Computed values

MS-B86bl predicts that a (111) film of TaH2 (about 10 Å thick, with Cl for the outermost H) has an electronic density of states near the Fermi level (within about 0.2 eV) of 0.381 states/eV per atom.

DFT (r2SCAN) gives a P<sub>Te</sub> center (site 3 of 3) in Zr<sub>5</sub>Te<sub>6</sub> in P-3m1 (1 in every 18 substituted) a length of lattice vector a of 11.84 Å, a c-axis length of 7.075 Å, a mean dopant-site bond length (CN = 5) of 2.694 Å and a relative change in mean atomic volume of -0.969 %.

r2SCAN+SOC gives a Sn<sub>In</sub> center (site 2 of 2) in Ti<sub>4</sub>AuIn<sub>3</sub> in P4/mmm (1 in every 12 substituted) an electronic density of states near the Fermi level (within about 0.4 eV) of 0.845 states/eV per atom.

When KAsF6 (R-3) is measured, the volume is 14.17 Å³/atom (291 K, diffraction). r2SCAN+D4 gives potassium hexafluoroarsenate(V) (KAsF<sub>6</sub>) in C2/m a cell volume per atom of 14.7 Å³/atom.

PET-MAD-S 1.6 (machine-learned potential) predicts that Mg3Si2 in P43212 has a wavenumber of the lowest-lying optical phonon at the Brillouin zone centre (negative if imaginary) of 78.81 cm^-1.

DFT (PBEsol) predicts that Pt<sub>7</sub>Ni<sub>2</sub>(11-20) surface in P-31m (4.7 Å thick) has a work function of 5.70 eV.

DFT (r2SCAN) gives a V<sub>K</sub><sup>0</sup> center (site 1 of 2) in K<sub>3</sub>HfNb<sub>2</sub>O<sub>9</sub> in P-3m1 (supercell of 30 atoms) an electronic density of states near the Fermi level (within about 0.4 eV) of 0.462 states/eV per atom.

DFT (PBEsol) predicts that PdNiSn<sub>4</sub>(010) surface in P2<sub>1</sub>/c (10.4 Å thick) (remark: doubtful: this method may have relaxed the cell to another structure than the given one) has a work function of 4.27 eV.

DFT (PBEsol) predicts that Hf<sub>4</sub>Bi<sub>2</sub>SbP in P-3m1 has a ΔH<sub>f</sub> of -0.58 eV per atom.

DFT (r2SCAN) predicts that a film, in (010) orientation, of IrCo (~8 Å thick ({0001} of the parent hexagonal lattice), outermost Co replaced by Ru) (remark: doubtful) has a work function of 5.32 eV.

hybrid DFT (HSE06) predicts that a neutral Mg-on-Cu antisite in MgCuSb in Cmc21 (24-atom cell) has an electronic density of states near the Fermi level (within about 0.4 eV) of 0.149 states/eV per atom.

hybrid DFT (HSE06) predicts that the (101) surface of SrCu4Sn2 in I4/mcm (8.4 Å film) has a theoretical electronic band gap of 0.00 eV.

DFT (PBEsol) gives a S<sub>O</sub> center (site 3 of 11) in Magnéli phase Ti<sub>6</sub>O<sub>11</sub> (1 in every 22 substituted) an electronic density of states near the Fermi level (within about 0.4 eV) of 0.551 states/eV per atom, a spin polarisation in the vicinity of the Fermi level of 4.10 %, a net spin magnetization integrated over the cell of 0.469 Bohr magnetons and a largest on-site spin moment of 0.061 Bohr magnetons.

PET-OMat-S (machine-learned potential) gives FeOsIn<sub>6</sub> in Pmn2<sub>1</sub> a G<sub>VRH</sub> of 45.10 GPa, a Young's modulus (Voigt–Reuss–Hill average) of 113.0 GPa, a maximum phonon frequency at Γ (simulation cell) of 246.5 cm^-1, an energy relative to the composition-weighted average of OsIn<sub>3</sub> and FeIn<sub>3</sub> in their P42/mnm forms of 1.058 meV per atom, a VRH Poisson's ratio of 0.253 and a polycrystalline longitudinal sound velocity of 3.963 km s⁻¹.

OFR2 gives Ti<sub>3</sub>Ru in Cmcm a theoretical electronic band gap of 0.00 eV.

DFT (r2SCAN) predicts that a Ni<sub>Ir</sub> center in Ru<sub>2</sub>IrCo in P-6m2 (25% Ni doping) has an electronic density of states near the Fermi level (within about 0.4 eV) of 1.034 states/eV per atom, a spin polarisation in the vicinity of the Fermi level of 2.24 % and a largest on-site spin moment of 1.777 Bohr magnetons.

rVV10 gives a Fe<sub>Nb</sub> center in 2H-niobium(IV) selenide (1 in every 8 substituted) (remark: doubtful) a spin polarisation in the vicinity of the Fermi level of -2.90 %.

DFT (r2SCAN) gives RbCaVI6 in P312 a cell volume per atom of 45.5 Å³/atom.

DFT (LDA) gives a B<sub>Sn</sub> center in 2H-stannic sulfide (1 in every 9 substituted) a net spin magnetization integrated over the cell of 0.998 Bohr magnetons and a largest on-site spin moment of 0.266 Bohr magnetons.

r2SCAN+D3(BJ) predicts that HfP<sub>2</sub>O<sub>6</sub>Cl<sub>2</sub> in P-3m1 (remark: doubtful: two programs disagree under rev-vdW-DF2) has a directionally averaged hole effective mass (harmonic mean) of 4.605 m_e.

hybrid DFT (HSE06) predicts that a V<sub>In</sub><sup>0</sup> center in HfCoPtIn in R3m (32-atom supercell, referenced to the pure elements) (remark: doubtful: it includes the strain energy of another functional's geometry) has a defect formation enthalpy ΔH<sub>f</sub> of 3.54 eV.

v2-sregTM predicts that ZrAu<sub>2</sub>Al<sub>2</sub>(100) surface in P4/nmm (8.1 Å thick) has a theoretical electronic band gap of 0.00 eV.

DFT (r2SCAN) predicts that a Ru<sub>Zn</sub> center in wurtzite-derived zinc silicon nitride (25% Ru doping) has a net spin magnetization integrated over the cell of 2 Bohr magnetons.

MACE-MPA-0 (machine-learned potential) predicts that a Cd<sub>Zn</sub> center in SrPt<sub>2</sub>ZnIn in I-4m2 (1 in every 5 substituted) has a substitution energy of 0.19 eV.

hybrid DFT (HSE06) gives LuLaO<sub>2</sub>(11-20) surface in R-3m (10.1 Å thick) (remark: doubtful: it includes the strain energy of another functional's geometry) a surface energy γ of 1.36 J/m^2.

hybrid DFT (HSE06) gives KLa<sub>2</sub>TaO<sub>6</sub> in C2/m a theoretical widest band gap in the vicinity of the Fermi level of 5.374 eV and a theoretical highest occupied to lowest unoccupied eigenvalue gap of 5.374 eV.

HSE12s gives La<sub>2</sub>Pd<sub>6</sub>Al in P-3m1 an electronic density of states near the Fermi level (within about 0.2 eV) of 0.248 states/eV per atom.

SOGGA gives MoPd<sub>2</sub> in Cmcm (remark: doubtful: it includes the strain energy of another functional's geometry) a ΔH<sub>f</sub> of -0.13 eV per atom.

SCAN predicts that AlSiP<sub>3</sub>(100) surface in Pnma (5.9 Å thick) (remark: doubtful: it includes the strain energy of another functional's geometry) has a surface energy γ of 0.59 J/m^2.

hybrid DFT (HSE06) gives Mn substituting for Fe (next to 4 Fe and 4 Ni) in Fe6Co2PtNi in P4mm (16.7% Mn) an electronic density of states near the Fermi level (within about 0.4 eV) of 0.317 states/eV per atom, a spin polarisation in the vicinity of the Fermi level of -38.65 %, a net spin magnetization integrated over the cell of 23.89 Bohr magnetons and a largest on-site spin moment of 3.548 Bohr magnetons.

r2SCAN+D3(BJ) gives a sheet of PdZrMoSe6 in Cm (1 layer) a theoretical electronic band gap of 0.00 eV.

PBEsol+DMFT gives the (001) surface of Y2FeC2 in C2/m (11.3 Å film) a largest long-lived d-shell local moment in the paramagnetic state of 0.721 Bohr magnetons, a largest instantaneous d-shell moment m<sub>inst</sub> of 1.859 Bohr magnetons and a quasiparticle mass renormalisation of 1.571.